DFT results

compound & symmetry & lab value & functional & remark & result \\
\hline
AgIn₂AsTe₂ & I-4m2 & - & r²SCAN+rVV10 & - & lattice thermal conductivity along a at 300 K by the Boltzmann equation in r2SCAN 2.31 W/(m K); lattice thermal conductivity along b at 300 K by the Boltzmann equation in r2SCAN 2.31 W/(m K); lattice thermal conductivity along c at 300 K by the Boltzmann equation in r2SCAN 1.28 W/(m K); free path beyond which half of the heat is carried at 300 K by the Boltzmann equation in r2SCAN 19.4 nm; mean lattice thermal conductivity with one isotope of each element at 300 K by the Boltzmann equation in r2SCAN 1.97 W/(m K); share of the heat-carrying phonons' scattering that is by four-phonon collisions at 300 K by the Boltzmann equation in r2SCAN 29.0 % \\
cadmium carbodiimide & R-3m & - & r²SCAN & - & lattice thermal conductivity along a at 300 K by the Boltzmann equation in r2SCAN 5.22 W/(m K); lattice thermal conductivity along b at 300 K by the Boltzmann equation in r2SCAN 5.22 W/(m K); lattice thermal conductivity along c at 300 K by the Boltzmann equation in r2SCAN 8.66 W/(m K); free path beyond which half of the heat is carried at 300 K by the Boltzmann equation in r2SCAN 24.4 nm; mean lattice thermal conductivity with one isotope of each element at 300 K by the Boltzmann equation in r2SCAN 6.42 W/(m K); share of the heat-carrying phonons' scattering that is by four-phonon collisions at 300 K by the Boltzmann equation in r2SCAN 24.8 % \\
half-Heusler YPdSb & - & thermal conductivity = 2.4 W/(m K) (300 K, lattice part) & r²SCAN & - & lattice thermal conductivity along a at 300 K by the Boltzmann equation in r2SCAN 7.14 W/(m K); lattice thermal conductivity along b at 300 K by the Boltzmann equation in r2SCAN 7.14 W/(m K); lattice thermal conductivity along c at 300 K by the Boltzmann equation in r2SCAN 7.14 W/(m K); free path beyond which half of the heat is carried at 300 K by the Boltzmann equation in r2SCAN 28.1 nm; mean lattice thermal conductivity with one isotope of each element at 300 K by the Boltzmann equation in r2SCAN 7.31 W/(m K); share of the heat-carrying phonons' scattering that is by four-phonon collisions at 300 K by the Boltzmann equation in r2SCAN 9.6 % \\
Ag2GaAlS4 & I-4 & - & r²SCAN & - & lattice thermal conductivity along a at 300 K by the Boltzmann equation in r2SCAN 1.04 W/(m K); lattice thermal conductivity along b at 300 K by the Boltzmann equation in r2SCAN 1.04 W/(m K); lattice thermal conductivity along c at 300 K by the Boltzmann equation in r2SCAN 0.83 W/(m K); free path beyond which half of the heat is carried at 300 K by the Boltzmann equation in r2SCAN 14.4 nm; mean lattice thermal conductivity with one isotope of each element at 300 K by the Boltzmann equation in r2SCAN 0.97 W/(m K); share of the heat-carrying phonons' scattering that is by four-phonon collisions at 300 K by the Boltzmann equation in r2SCAN 32.2 % \\
GeSiTe₃ & P-31m & - & r²SCAN+D4 & without scattering by electrons; metallic, and in good metals electrons carry most of the heat; the lattice part leaves out scattering by electrons, so may be too high & lattice thermal conductivity along a at 300 K by the Boltzmann equation in r2SCAN 2.95 W/(m K); lattice thermal conductivity along b at 300 K by the Boltzmann equation in r2SCAN 2.95 W/(m K); lattice thermal conductivity along c at 300 K by the Boltzmann equation in r2SCAN 0.89 W/(m K); mean lattice thermal conductivity with one isotope of each element at 300 K by the Boltzmann equation in r2SCAN 2.29 W/(m K); lattice thermal conductivity in its best direction at 300 K by the Boltzmann equation in r2SCAN 2.95 W/(m K) \\
monoclinic hafnium dioxide & - & thermal conductivity = 1.67 W/(m K) (monoclinic, 311 K) & r²SCAN & - & lattice thermal conductivity along a at 300 K by the Boltzmann equation in r2SCAN 12.27 W/(m K); lattice thermal conductivity along b at 300 K by the Boltzmann equation in r2SCAN 13.83 W/(m K); lattice thermal conductivity along c at 300 K by the Boltzmann equation in r2SCAN 10.59 W/(m K); free path beyond which half of the heat is carried at 300 K by the Boltzmann equation in r2SCAN 38.3 nm; mean lattice thermal conductivity with one isotope of each element at 300 K by the Boltzmann equation in r2SCAN 12.38 W/(m K); share of the heat-carrying phonons' scattering that is by four-phonon collisions at 300 K by the Boltzmann equation in r2SCAN 3.5 % \\
Sn₅Se₇ & C2/m & - & r²SCAN+rVV10 & without scattering by electrons & lattice thermal conductivity along a at 300 K by the Boltzmann equation in r2SCAN 0.66 W/(m K); lattice thermal conductivity along b at 300 K by the Boltzmann equation in r2SCAN 1.76 W/(m K); lattice thermal conductivity along c at 300 K by the Boltzmann equation in r2SCAN 0.49 W/(m K); mean lattice thermal conductivity with one isotope of each element at 300 K by the Boltzmann equation in r2SCAN 0.98 W/(m K); lattice thermal conductivity in its best direction at 300 K by the Boltzmann equation in r2SCAN 1.76 W/(m K) \\
AgCuInGaTe₄ & I-4 & - & r²SCAN & - & lattice thermal conductivity along a at 300 K by the Boltzmann equation in r2SCAN 3.67 W/(m K); lattice thermal conductivity along b at 300 K by the Boltzmann equation in r2SCAN 3.67 W/(m K); lattice thermal conductivity along c at 300 K by the Boltzmann equation in r2SCAN 3.44 W/(m K); free path beyond which half of the heat is carried at 300 K by the Boltzmann equation in r2SCAN 124.0 nm; mean lattice thermal conductivity with one isotope of each element at 300 K by the Boltzmann equation in r2SCAN 3.61 W/(m K); share of the heat-carrying phonons' scattering that is by four-phonon collisions at 300 K by the Boltzmann equation in r2SCAN 19.5 % \\
Mg₃Nb₂O₈ & C2/m & - & r²SCAN & - & lattice thermal conductivity along a at 300 K by the Boltzmann equation in r2SCAN 11.31 W/(m K); lattice thermal conductivity along b at 300 K by the Boltzmann equation in r2SCAN 10.85 W/(m K); lattice thermal conductivity along c at 300 K by the Boltzmann equation in r2SCAN 10.52 W/(m K); free path beyond which half of the heat is carried at 300 K by the Boltzmann equation in r2SCAN 54.4 nm; mean lattice thermal conductivity with one isotope of each element at 300 K by the Boltzmann equation in r2SCAN 10.73 W/(m K); share of the heat-carrying phonons' scattering that is by four-phonon collisions at 300 K by the Boltzmann equation in r2SCAN 2.9 % \\
Na₃CuO₂ & P4₂/mnm & - & r²SCAN & - & lattice thermal conductivity along a at 300 K by the Boltzmann equation in r2SCAN 2.51 W/(m K); lattice thermal conductivity along b at 300 K by the Boltzmann equation in r2SCAN 2.51 W/(m K); lattice thermal conductivity along c at 300 K by the Boltzmann equation in r2SCAN 3.20 W/(m K); free path beyond which half of the heat is carried at 300 K by the Boltzmann equation in r2SCAN 20.9 nm; mean lattice thermal conductivity with one isotope of each element at 300 K by the Boltzmann equation in r2SCAN 2.75 W/(m K); share of the heat-carrying phonons' scattering that is by four-phonon collisions at 300 K by the Boltzmann equation in r2SCAN 12.0 % \\
YGa₃N₄ & Cm & - & r²SCAN & - & lattice thermal conductivity along a at 300 K by the Boltzmann equation in r2SCAN 20.87 W/(m K); lattice thermal conductivity along b at 300 K by the Boltzmann equation in r2SCAN 35.27 W/(m K); lattice thermal conductivity along c at 300 K by the Boltzmann equation in r2SCAN 17.87 W/(m K); free path beyond which half of the heat is carried at 300 K by the Boltzmann equation in r2SCAN 54.9 nm; mean lattice thermal conductivity with one isotope of each element at 300 K by the Boltzmann equation in r2SCAN 24.72 W/(m K); share of the heat-carrying phonons' scattering that is by four-phonon collisions at 300 K by the Boltzmann equation in r2SCAN 3.0 % \\
zinc telluride & - & thermal conductivity = 0.18 W/(cm K) (cubic, 300 K), thermal conductivity = 18 W/(m K) (300 K) & r²SCAN & - & lattice thermal conductivity along a at 300 K by the Boltzmann equation in r2SCAN 19.07 W/(m K); lattice thermal conductivity along b at 300 K by the Boltzmann equation in r2SCAN 19.07 W/(m K); lattice thermal conductivity along c at 300 K by the Boltzmann equation in r2SCAN 19.07 W/(m K); free path beyond which half of the heat is carried at 300 K by the Boltzmann equation in r2SCAN 464.3 nm; mean lattice thermal conductivity with one isotope of each element at 300 K by the Boltzmann equation in r2SCAN 19.89 W/(m K); share of the heat-carrying phonons' scattering that is by four-phonon collisions at 300 K by the Boltzmann equation in r2SCAN 23.0 % \\
zinc-blende BeSe & F-43m & - & r²SCAN+rVV10 & - & lattice thermal conductivity along a at 300 K by the Boltzmann equation in r2SCAN 105.47 W/(m K); lattice thermal conductivity along b at 300 K by the Boltzmann equation in r2SCAN 105.47 W/(m K); lattice thermal conductivity along c at 300 K by the Boltzmann equation in r2SCAN 105.47 W/(m K); free path beyond which half of the heat is carried at 300 K by the Boltzmann equation in r2SCAN 132.1 nm; mean lattice thermal conductivity with one isotope of each element at 300 K by the Boltzmann equation in r2SCAN 258.56 W/(m K); share of the heat-carrying phonons' scattering that is by four-phonon collisions at 300 K by the Boltzmann equation in r2SCAN 7.9 % \\
Cu₂GaTe₃ & Cc & - & r²SCAN & without scattering by electrons; metallic, and in good metals electrons carry most of the heat; the lattice part leaves out scattering by electrons, so may be too high & lattice thermal conductivity along a at 300 K by the Boltzmann equation in r2SCAN 14.15 W/(m K); lattice thermal conductivity along b at 300 K by the Boltzmann equation in r2SCAN 13.46 W/(m K); lattice thermal conductivity along c at 300 K by the Boltzmann equation in r2SCAN 14.17 W/(m K); mean lattice thermal conductivity with one isotope of each element at 300 K by the Boltzmann equation in r2SCAN 14.13 W/(m K); lattice thermal conductivity in its best direction at 300 K by the Boltzmann equation in r2SCAN 14.48 W/(m K) \\
thorium tellurite & P2₁/c & - & r²SCAN & - & lattice thermal conductivity along a at 300 K by the Boltzmann equation in r2SCAN 1.71 W/(m K); lattice thermal conductivity along b at 300 K by the Boltzmann equation in r2SCAN 1.61 W/(m K); lattice thermal conductivity along c at 300 K by the Boltzmann equation in r2SCAN 1.36 W/(m K); free path beyond which half of the heat is carried at 300 K by the Boltzmann equation in r2SCAN 25.3 nm; mean lattice thermal conductivity with one isotope of each element at 300 K by the Boltzmann equation in r2SCAN 1.53 W/(m K); share of the heat-carrying phonons' scattering that is by four-phonon collisions at 300 K by the Boltzmann equation in r2SCAN 15.2 % \\
chalcopyrite zinc tin diphosphide & I-42d & thermal conductivity = 4.2 W/(m K) (polycrystal, 300 K, flash thermal diffusivity) & r²SCAN+rVV10 & - & lattice thermal conductivity along a at 300 K by the Boltzmann equation in r2SCAN 39.87 W/(m K); lattice thermal conductivity along b at 300 K by the Boltzmann equation in r2SCAN 39.87 W/(m K); lattice thermal conductivity along c at 300 K by the Boltzmann equation in r2SCAN 41.11 W/(m K); free path beyond which half of the heat is carried at 300 K by the Boltzmann equation in r2SCAN 435.1 nm; mean lattice thermal conductivity with one isotope of each element at 300 K by the Boltzmann equation in r2SCAN 46.39 W/(m K); share of the heat-carrying phonons' scattering that is by four-phonon collisions at 300 K by the Boltzmann equation in r2SCAN 15.8 % \\
Na₄Ge₂Te₅ & P-1 & - & r²SCAN & - & lattice thermal conductivity along a at 300 K by the Boltzmann equation in r2SCAN 0.48 W/(m K); lattice thermal conductivity along b at 300 K by the Boltzmann equation in r2SCAN 0.60 W/(m K); lattice thermal conductivity along c at 300 K by the Boltzmann equation in r2SCAN 0.58 W/(m K); free path beyond which half of the heat is carried at 300 K by the Boltzmann equation in r2SCAN 20.6 nm; mean lattice thermal conductivity with one isotope of each element at 300 K by the Boltzmann equation in r2SCAN 0.54 W/(m K); share of the heat-carrying phonons' scattering that is by four-phonon collisions at 300 K by the Boltzmann equation in r2SCAN 13.9 % \\
Cs2CaSe2 & Ibam & - & r²SCAN+rVV10 & - & lattice thermal conductivity along a at 300 K by the Boltzmann equation in r2SCAN 0.53 W/(m K); lattice thermal conductivity along b at 300 K by the Boltzmann equation in r2SCAN 0.36 W/(m K); lattice thermal conductivity along c at 300 K by the Boltzmann equation in r2SCAN 0.83 W/(m K); free path beyond which half of the heat is carried at 300 K by the Boltzmann equation in r2SCAN 4.0 nm; mean lattice thermal conductivity with one isotope of each element at 300 K by the Boltzmann equation in r2SCAN 0.58 W/(m K); share of the heat-carrying phonons' scattering that is by four-phonon collisions at 300 K by the Boltzmann equation in r2SCAN 17.0 % \\
ZrSnTe₄ & Cmc2₁ & - & r²SCAN+rVV10 & - & lattice thermal conductivity along a at 300 K by the Boltzmann equation in r2SCAN 5.93 W/(m K); lattice thermal conductivity along b at 300 K by the Boltzmann equation in r2SCAN 0.82 W/(m K); lattice thermal conductivity along c at 300 K by the Boltzmann equation in r2SCAN 2.00 W/(m K); free path beyond which half of the heat is carried at 300 K by the Boltzmann equation in r2SCAN 45.9 nm; mean lattice thermal conductivity with one isotope of each element at 300 K by the Boltzmann equation in r2SCAN 2.96 W/(m K); share of the heat-carrying phonons' scattering that is by four-phonon collisions at 300 K by the Boltzmann equation in r2SCAN 6.0 % \\
CsBe₄P₃ & P4/mmm & - & r²SCAN+rVV10 & - & lattice thermal conductivity along a at 300 K by the Boltzmann equation in r2SCAN 14.07 W/(m K); lattice thermal conductivity along b at 300 K by the Boltzmann equation in r2SCAN 14.07 W/(m K); lattice thermal conductivity along c at 300 K by the Boltzmann equation in r2SCAN 3.67 W/(m K); free path beyond which half of the heat is carried at 300 K by the Boltzmann equation in r2SCAN 14.4 nm; mean lattice thermal conductivity with one isotope of each element at 300 K by the Boltzmann equation in r2SCAN 10.60 W/(m K); share of the heat-carrying phonons' scattering that is by four-phonon collisions at 300 K by the Boltzmann equation in r2SCAN 10.1 % \\
Ag2InGaSe4 & I-42m & - & r²SCAN & - & lattice thermal conductivity along a at 300 K by the Boltzmann equation in r2SCAN 1.09 W/(m K); lattice thermal conductivity along b at 300 K by the Boltzmann equation in r2SCAN 1.09 W/(m K); lattice thermal conductivity along c at 300 K by the Boltzmann equation in r2SCAN 0.79 W/(m K); free path beyond which half of the heat is carried at 300 K by the Boltzmann equation in r2SCAN 7.5 nm; mean lattice thermal conductivity with one isotope of each element at 300 K by the Boltzmann equation in r2SCAN 1.00 W/(m K); share of the heat-carrying phonons' scattering that is by four-phonon collisions at 300 K by the Boltzmann equation in r2SCAN 33.0 % \\
magnesium methanide & Fm-3m & - & r²SCAN & - & lattice thermal conductivity along a at 300 K by the Boltzmann equation in r2SCAN 30.70 W/(m K); lattice thermal conductivity along b at 300 K by the Boltzmann equation in r2SCAN 30.70 W/(m K); lattice thermal conductivity along c at 300 K by the Boltzmann equation in r2SCAN 30.70 W/(m K); free path beyond which half of the heat is carried at 300 K by the Boltzmann equation in r2SCAN 21.6 nm; mean lattice thermal conductivity with one isotope of each element at 300 K by the Boltzmann equation in r2SCAN 32.53 W/(m K); share of the heat-carrying phonons' scattering that is by four-phonon collisions at 300 K by the Boltzmann equation in r2SCAN 9.0 % \\
scandium carbodiimide & R-3c & - & r²SCAN & - & lattice thermal conductivity along a at 300 K by the Boltzmann equation in r2SCAN 4.11 W/(m K); lattice thermal conductivity along b at 300 K by the Boltzmann equation in r2SCAN 4.11 W/(m K); lattice thermal conductivity along c at 300 K by the Boltzmann equation in r2SCAN 6.43 W/(m K); free path beyond which half of the heat is carried at 300 K by the Boltzmann equation in r2SCAN 15.8 nm; mean lattice thermal conductivity with one isotope of each element at 300 K by the Boltzmann equation in r2SCAN 4.89 W/(m K); share of the heat-carrying phonons' scattering that is by four-phonon collisions at 300 K by the Boltzmann equation in r2SCAN 39.4 % \\
4H-zinc(II) sulfide & - & ZnS (cubic, F-43m): thermal conductivity = 26.6 W/(m K) (single crystal, 298 K); ZnS (wurtzite, P63mc): thermal conductivity = 27 W/(m K) (in the basal plane) & r²SCAN & - & lattice thermal conductivity along a at 300 K by the Boltzmann equation in r2SCAN 31.35 W/(m K); lattice thermal conductivity along b at 300 K by the Boltzmann equation in r2SCAN 31.35 W/(m K); lattice thermal conductivity along c at 300 K by the Boltzmann equation in r2SCAN 30.18 W/(m K); free path beyond which half of the heat is carried at 300 K by the Boltzmann equation in r2SCAN 330.0 nm; mean lattice thermal conductivity with one isotope of each element at 300 K by the Boltzmann equation in r2SCAN 33.60 W/(m K); share of the heat-carrying phonons' scattering that is by four-phonon collisions at 300 K by the Boltzmann equation in r2SCAN 17.7 % \\